First-principles data

| Crystal | Symmetry | System | Method | Remark | Result | observed |
|---|---|---|---|---|---|---|
| Al5P4Sb | Cm | - | r²SCAN | - | calculated smallest direct gap 1.103 eV | - |
| SrSbS2I (110) | P21/m | 4.2 Å thick film | HISS | - | calculated smallest direct gap 3.390 eV | - |
| Mn-Al compound MnAl5 | P6322 | (10-10)-oriented surface, 12.4 Å thick film | LDA | doubtful | density of states within about 0.2 eV of the Fermi level 0.561 states/eV per atom | - |
| titanium nickel nitride (Ti6Ni2N) | C2/m | - | PET-OMat-S (machine-learned potential) | - | shear modulus (Hill average) 50.96 GPa; Young's modulus (Hill average) 136.5 GPa; Poisson's ratio (Hill average) 0.339; longitudinal speed of sound in a polycrystal 6.187 km/s; transverse speed of sound in a polycrystal 3.053 km/s; elastic Debye temperature 422.1 K | - |
| Ca-Mg-Ga compound Ca4MgGa3 | P4/mmm | V(Ga) (q = 0) (site 2 of 3), periodic cell with 32 atoms | LDA | - | density of states within about 0.4 eV of the Fermi level 0.532 states/eV per atom | - |
| strontium indium aluminum sulfide (SrInAlS4) | P4/nbm | - | HSE | - | volume 25.6 Å³ per atom | - |
| Sr-Pt-Zn compound Sr3Pt4Zn4 | I-43m | Ba(Sr), dopant: Ba, 8.33% | r2SCAN+SOC | - | density of states within about 0.4 eV of the Fermi level 0.345 states/eV per atom | - |
| indium tin selenide (In5SnSe6) | Cm | long dopant–dopant distance | r2SCAN+SOC | doubtful: the average over energy may be far from the value at the Fermi level itself, and can even change the other way | density of states within about 0.4 eV of the Fermi level 0.145 states/eV per atom | - |
| iron bismuth oxide (FeBiO4) | I41md | V(Bi) (q = 0), periodic cell with 36 atoms | BEEF-vdW | - | density of states within about 0.4 eV of the Fermi level 0.240 states/eV per atom; spin polarisation near the Fermi level 29.64 %; net spin moment of the cell 19.01 μB; largest spin moment on one atom 2.892 μB | - |
| Ru-Co-Cu-Al compound Ru2CoCuAl4 | P4mm | (110)-oriented surface, 8.4 Å thick film | PET-OMat-S (machine-learned potential) | - | surface energy 1.82 J/m² | - |
| Au-Cu-In compound AuCuIn4 | P4/mmm | (101)-oriented surface, 3.7 Å thick film | r²SCAN | - | surface energy 0.63 J/m² | - |
| titanium vanadium oxide (TiV7O16) | P1 | - | r²SCAN | doubtful | largest spin moment on one atom 0.898 μB | - |
| Sn4OF6 | P212121 | - | HISS+SOC | - | calculated smallest direct gap 4.858 eV | - |
| Ir-Al compound IrAl3 | Cmcm | (010)-oriented surface, 9.5 Å thick film | HSE | doubtful | work function 4.56 eV | - |
| rock-salt SnSe | Fm-3m | - | LDA | - | calculated gap between filled and empty levels 0.052 eV | - |
| Ba2MgUO6 | Fm-3m | - | GGA-PBEsol | - | lattice constant a 8.339 Å | a = 8.381 Å (experimental value quoted from Galasso) |
| cadmium mercury zinc telluride (CdHgZnTe3) | P3m1 | - | Stillinger-Weber (force field) | - | volume 31.9 Å³ per atom | - |
| InBP2 | R3m | Ge(In) (site 2 of 2), site fraction 1/8 | BLYP | - | density of states within about 0.4 eV of the Fermi level 0.150 states/eV per atom | - |
| Ru5Co | R32 | (10-10) surface, 5.3 Å film | r²SCAN | doubtful | work function 4.46 eV | - |
| Hf-Mn-Fe compound Hf2MnFe3 | R-3m | - | PBEsol+DMFT | - | largest lasting moment of a d shell in the paramagnet 1.086 μB; largest instantaneous moment of a d shell 2.284 μB; mass enhancement of the quasiparticles 1.926 | - |
| barium strontium scandium oxide (BaSr2Sc2O6) | I4/mmm | (101)-oriented surface, 8.0 Å thick film | r2SCAN+D3(BJ)-ATM | - | calculated band gap 3.29 eV | - |
| HfS2Cl2 | C2/m | - | LDA | doubtful | mean electron effective mass 1.22 electron masses | - |
| Sn2Si5CGe6 | P1 | Cu(i) (q = 0), 28-site supercell, all Δμ = 0 relative to the elemental phases | LDA | doubtful: it includes the strain energy of another functional's geometry | formation energy 0.04 eV | - |
| scandium palladium arsenide (ScPd7As2) | I4/mmm | V(As) (q = 0), periodic cell with 30 atoms | N12 | - | density of states within about 0.4 eV of the Fermi level 0.362 states/eV per atom | - |
| MoSi2-type Au2Al | - | Co(Al), site fraction 1/9 | r²SCAN | - | substitution energy 1.20 eV | - |
| In3N2P (100) | Imm2 | 7.4 Å thick film | r²SCAN | - | mean distance to the nearest neighbour 2.176 Å; distance between the film's outermost nuclei 6.764 Å; shortest distance between two atoms 2.064 Å | - |
| MnB | Cmcm | C substituting for B, 25% C | GGA-PBEsol | - | density of states within about 0.4 eV of the Fermi level 0.617 states/eV per atom; spin polarisation near the Fermi level 10.42 %; net spin moment of the cell 6.488 μB; largest spin moment on one atom 1.674 μB | - |
| KZrSe2F | P21/m | - | r²SCAN | doubtful | mean electron effective mass 0.78 electron masses | - |
| Pt-Ni-Al compound Pt3NiAl5 | P3m1 | (11-20)-oriented surface, 8.3 Å thick film | MS-B86bl | - | work function 4.52 eV | - |
| hafnium titanium molybdenum nitride (Hf2TiMoN2) | Amm2 | - | HSE | - | density of states within about 0.2 eV of the Fermi level 0.327 states/eV per atom | - |
| zirconium titanium nitride (ZrTiN2) | P4mm | S(N) (site 3 of 6), site fraction 1/24 | LDA | - | density of states within about 0.4 eV of the Fermi level 0.415 states/eV per atom | - |
| Ir7Cu | Fm-3m | neutral Ir-on-Cu antisite, 32-atom cell | r²SCAN | - | density of states within about 0.4 eV of the Fermi level 0.956 states/eV per atom | - |